Simulation summary

We ran PBEsol+U on ordered Mg₀.₅Zn₀.₅Se [R3m] (at a pressure of 4.5 GPa) and found that its electron band mass is 0.15 m_e.

We ran DFT (PBE) on NbTi3O8 [P2/m] (-1% biaxial strain in the (010) plane) and found that its strain energy E_s is 2.715 meV per atom and its average in-plane stress (σ_xx + σ_yy)/2 (tensile > 0) is -3.556 GPa.

We ran rSCAN on Bi₃Ca [Pm-3m] (remark: doubtful) and found that its density of states N(E) averaged over approximately E_F ± 0.2 eV is 0.443 states/eV per atom and its mean magnitude of the group velocity on the Fermi surface is 10.15 10⁵ m/s.

When MoVSSe₃ [P3m1] (using the TaMoSSe₃ cell parameters) is calculated with DFT-LDA, the density of states N(E) averaged over approximately E_F ± 0.2 eV is 0.403 states/eV per atom, the spin polarisation of the electronic states near the Fermi level is -19.39 % and the max. atomic spin moment m_s is 0.591 Bohr magnetons.

When CuYK₂I₆ [Fm-3m] is calculated with DFT (PBE), the mean atomic volume is 41.1 Å³ per atom.

When B₃NPAs [P3m1] is calculated with r2SCAN meta-GGA, the theoretical electronic band gap is 0.00 eV.

When ordered Sn₀.₂₅Ge₀.₇₅S [Cmmm] is calculated with SevenNet-l3i5 (machine-learned potential), the mean atomic volume is 21.5 Å³ per atom.

We ran DFT (PBEsol) on GeTi₃O₈ [C2/m] and found that its average distance from the Ti site to its 6 nearest neighbors is 1.953 Å.

We ran PET-OMAD-S+D3(BJ) (machine-learned potential) on KBiHf2O6 [Pmm2] (at 10 GPa) and found that its mean atomic volume is 12.9 Å³ per atom.

When WSnSSe3 [P3m1] is calculated with PBE+D3(BJ), the mean atomic volume is 21.6 Å³ per atom.

When PbSrBr₄ [P4/nmm] (at a pressure of 2 GPa) is calculated with r²SCAN+D3(BJ), the mean atomic volume is 29.4 Å³ per atom.

When PbGe₄Se₃Te₂ [R3m] (+1.2% (0001) biaxial strain) is calculated with r2SCAN meta-GGA, the ε_⊥ (normal to the (0001) plane) is -1.466 %.

When MnB₂VO₆ [R-3] (shear strain of +2.25% between the [11-20] and [1-100] directions) is calculated with vdW-DF-C09, the net magnetization is 0.60 μB per atom.

We ran PET-OMat-S (machine-learned potential) on Cr₄TiC₅ [R-3m] and found that its mean atomic volume is 8.8 Å³ per atom.

We ran DFT (PBE) on In₂BSb₃ [Imm2] ([001] axis strained uniaxially by -2.4%) and found that its density of states N(E) averaged over approximately E_F ± 0.2 eV is 0.071 states/eV per atom.

We ran DFT (PBE) on Ga₃CoNd₅Er₃ [P6₃mc] and found that its heat of formation is -0.35 eV/atom.

When AlGa₂InSe₄ [P3m1] is calculated with PET-MAD-S 1.6+D3(BJ) (machine-learned potential), the incompressibility is 34 GPa.

When AlBN₂ [P3m1] (+3% (0001) biaxial strain, out-of-plane dimension fixed) is calculated with r2SCAN meta-GGA, the average nearest-neighbor distance is 1.683 Å, the shortest N nearest-neighbour distance is 1.519 Å and the maximum first-shell bond length around nitrogen is 1.899 Å.

We ran SevenNet-l3i5 (machine-learned potential) on MnSe [P63/mmc] (remark: not the ground state) and found that its mean atomic volume is 19.2 Å³ per atom. When MnSe (P63mc) is measured, the volume is 24.70 Å³/atom (diffraction).

When AlSbFe₂O₆ [R3] is calculated with mBJ, the net magnetization is 0.00 μB per atom.

We ran DFT (PBE) on ordered AlAs₀.₅Sb₀.₅ [F-43m] (-1% (001) biaxial strain) and found that its electron band mass is 0.11 m_e.

We ran AM05 on bismuth antimonide (BiSb) [R3m] and found that its mean atomic volume is 33.0 Å³ per atom.

We ran r2SCAN meta-GGA on karrooite (MgTi2O5) [Cmcm] (-2% biaxial strain in the (100) plane) and found that its cell length a is 3.799 Å, its unit cell dimension b is 9.534 Å, its unit-cell parameter c is 9.803 Å, its density is 3.742 g/cm3, its average nearest-neighbor distance is 1.884 Å and its shortest O nearest-neighbour distance is 1.802 Å. Experimentally, MgTi2O5 (Cmcm) has a = 3.745, b = 9.728, c = 9.99 Å (diffraction, on the paper's own axes). Experimentally, unstrained MgTi2O5 (Cmcm) has a density of 3.66 g/cm³.

When HfZrSnS6 [P3m1] (+1% biaxial strain in the (0001) plane) is calculated with HSE06@PBE, the theoretical minimum direct energy gap is 2.613 eV.

We ran DFT (PBE) on Ag3CuCl2Br2 [R-3m] (at 1 GPa) and found that its volume strain ε_V is -2.234 %.

We ran DFT (PBE) on Ni₂FeMoP₂ [Amm2] and found that its density of states N(E) averaged over approximately E_F ± 0.4 eV is 0.631 states/eV per atom, its spin polarisation of the electronic states near the Fermi level is -32.96 % and its max. atomic spin moment m_s is 1.970 Bohr magnetons.

When ordered Mg₀.₁₂₅Zn₀.₈₇₅O [P3m1] (-3% (0001) biaxial strain, out-of-plane dimension fixed) is calculated with DFT (PBEsol) (remark: doubtful), the strain energy E_s is 23.59 meV per atom.

We ran HSE03 on tin carbide (SnC) [P6₃mc] and found that its theoretical minimum direct energy gap is 1.594 eV.

When Ta2Nb3P5 [R-3m] is calculated with PET-MAD-S 1.6 (machine-learned potential), the heat of formation is -0.60 eV/atom.

We ran DFT (PBEsol) on hafnium germanate (HfGeO₄) [R-3m] and found that its m_h* (harmonic average over directions) is 0.915 m_e.

When SrBa₂O₃ [P-3m1] (at a pressure of 2 GPa) is calculated with DFT (PBEsol), the theoretical electronic band gap is 2.19 eV.

We ran PET-OMat-S+D3(BJ) (machine-learned potential) on Ga₃ScO₆ [Cm] (+1% (001) biaxial strain) and found that its mean atomic volume is 11.5 Å³ per atom.